Task: estimate the PET-OMat-S+D3(BJ) (machine-learned potential) result for Zr2Pt2GeSi (R3m, #160).
Answer: cell volume per atom 19.0 A^3/atom

Q: What does PBE+D3(BJ) give for aluminum monoxycarbide (R3m, #160)?
A: The cell volume per atom is 11.4 A^3/atom.

Q: What does MACE-MPA-0 (machine-learned potential) give for HfRuTiN3 (Imm2, #44) (remark: doubtful: it relaxed to a cell whose proportions differ from the given one's by over 8%)?
A: The cell volume per atom is 10.2 A^3/atom.

Q: What does SevenNet-l3i5 (machine-learned potential) give for TiSiC2 (P3m1)?
A: The cell volume per atom is 11.9 A^3/atom.

Task: estimate the SevenNet-0 (machine-learned potential) result for RhPtO4 (Cmmm, #65).
Answer: cell volume per atom 11.1 A^3/atom

Q: What does MACE-MPA-0 (machine-learned potential) give for MgCd3O4 (Pm-3m)?
A: The cell volume per atom is 12.9 A^3/atom.

Q: What does PET-MAD-S 1.6 (machine-learned potential) give for Hf3CN2 (Fmmm, #69)?
A: The cell volume per atom is 11.9 A^3/atom.

Q: What does AM05 give for monoclinic gallium oxide?
A: The cell volume per atom is 10.7 A^3/atom.
When Ga2O3 (C2/m) is measured, the volume is 10.44 Å³/atom (273 K, diffraction).

Q: What does MACE-MPA-0 (machine-learned potential) give for Cu2Al3 (P-3m1)?
A: The cell volume per atom is 14.8 A^3/atom.

Q: What does DFT (PBE) give for VW2Ge2Si4 (Fmmm)?
A: The cell volume per atom is 14.0 A^3/atom.

Task: estimate the DFT (PBEsol) result for VNbO4 (Imm2, #44).
Answer: cell volume per atom 17.5 A^3/atom

Q: What does DFT (PBEsol) give for Si2GeC (P-4m2)?
A: The cell volume per atom is 15.2 A^3/atom.

Task: estimate the r2SCAN+rVV10 result for Li (Fm-3m).
Answer: cell volume per atom 20.9 A^3/atom
As measured, it has a volume of 21.35 Å³/atom (diffraction).

Q: What does DFT (PBEsol) give for InGaAsN (Pmm2, #25)?
A: The cell volume per atom is 18.6 A^3/atom.

Q: What does DFT (r2SCAN) give for Zn2SeTe (P3m1)?
A: The cell volume per atom is 25.6 A^3/atom.

Q: What does vdW-DF-C09 give for 1T-cobalt ditelluride?
A: The cell volume per atom is 22.4 A^3/atom.
When CoTe2 (Pnnm) is measured, the volume is 21.60 Å³/atom (diffraction).

Task: estimate the PET-MAD-S 1.6 (machine-learned potential) result for Sc (Fm-3m).
Answer: cell volume per atom 25.4 A^3/atom
When it is measured, the volume is 23.41 Å³/atom (diffraction).

Task: estimate the DFT (PBE) result for SnGe4Si (P3m1, #156).
Answer: cell volume per atom 25.2 A^3/atom

Q: What does SevenNet-l3i5 (machine-learned potential) give for TiMo2Co2Si3 (Cmcm, #63)?
A: The cell volume per atom is 13.3 A^3/atom.

Task: estimate the SevenNet-0 (machine-learned potential) result for ordered AgBr0.5Cl0.5 (P4/mmm, #123).
Answer: cell volume per atom 23.8 A^3/atom

Task: estimate the PET-OMAD-S (machine-learned potential) result for antifluorite Mg2Ge (Fm-3m).
Answer: cell volume per atom 21.4 A^3/atom

Task: estimate the PET-OMAD-S (machine-learned potential) result for In8AlGaP6As4 (P1).
Answer: cell volume per atom 25.4 A^3/atom

Q: What does GFN1-xTB (tight binding) give for InGaAl6P6As2 (Cm, #8)?
A: The cell volume per atom is 22.1 A^3/atom.

Q: What does PET-OMAD-S (machine-learned potential) give for rhombohedral yttrium oxyfluoride (R-3m, #166)?
A: The cell volume per atom is 12.9 A^3/atom.
In experiments on it, the volume is 13.10 Å³/atom (diffraction).

Q: What does MACE-MPA-0 (machine-learned potential) give for Be3La2As4 (P-6m2, #187)?
A: The cell volume per atom is 24.5 A^3/atom.

Task: estimate the DFT (r2SCAN) result for TaVN2 (Amm2, #38).
Answer: cell volume per atom 9.8 A^3/atom

Task: estimate the PET-OMAD-S (machine-learned potential) result for Nb4C2PS (P-6m2).
Answer: cell volume per atom 13.4 A^3/atom

Q: What does PET-OMAD-S (machine-learned potential) give for ordered AlP0.75Sb0.25 (Pmm2, #25)?
A: The cell volume per atom is 22.3 A^3/atom.

Q: What does DFT (PBE) give for HfGeSi4N8 (Pm, #6)?
A: The cell volume per atom is 12.0 A^3/atom.

Task: estimate the DFT (PBE) result for delta-AuSn (P63/mmc).
Answer: cell volume per atom 23.9 A^3/atom
When it is measured, the volume is 22.35 Å³/atom (diffraction).

Q: What does PET-OMAD-S+D3(BJ) (machine-learned potential) give for cubic RbBH4 (F-43m)?
A: The cell volume per atom is 12.6 A^3/atom.

Q: What does MACE-MPA-0 (machine-learned potential) give for A15 trimolybdenum silicide (Pm-3n, #223)?
A: The cell volume per atom is 14.9 A^3/atom.
Experimentally, it has a volume of 14.58 Å³/atom (diffraction).